{"formula": "layered perovskite Nb2O7Sr2", "sg": "Cmc21", "xc": "B3LYP", "static k value": 64, "lab value": "static permittivity = 42 (at 100 kHz)"}
{"formula": "sursassite Al3H3Mn2O14Si3", "xc": "revPBE+D3", "remark": "D3 may have made this false; in its own antiferromagnetic order", "net spin moment [Bohr magnetons per atom]": 0.0}
{"formula": "ferroelectric NNaO2", "xc": "r²SCANh", "highest vibrational frequency at Γ including longitudinal-transverse optical splitting [cm^-1]": 1437}
{"formula": "cubic AlSb", "xc": "PET-OMat (a learned potential that was trained on PBE), at its own relaxed structure and not DFT's", "average volume per atom [A^3/atom]": 30, "lab value": "volume = 28.86 Å³/atom (diffraction)"}
{"formula": "Ge3Ti5", "sg": "P63/mcm", "xc": "revPBE+D3", "average volume per atom [A^3/atom]": 15, "lab value": "volume = 16.06 Å³/atom (diffraction)"}
{"formula": "cubic Laves phase Ir2Sc", "xc": "r²SCAN+D3", "formation energy from the elements [eV per atom]": -0.8, "lab value": "formation enthalpy = -199 kJ/mol (by direct synthesis calorimetry)"}
{"formula": "Be3Al2Si6O18", "sg": "P6/mcc", "xc": "B3LYP", "bulk modulus [GPa]": 180, "lab value": "bulk modulus = 181 GPa (beryl, 298 K, adiabatic, isotropic average)"}
{"formula": "chalcopyrite P2SiZn", "xc": "r²SCANh", "average volume per atom [A^3/atom]": 19}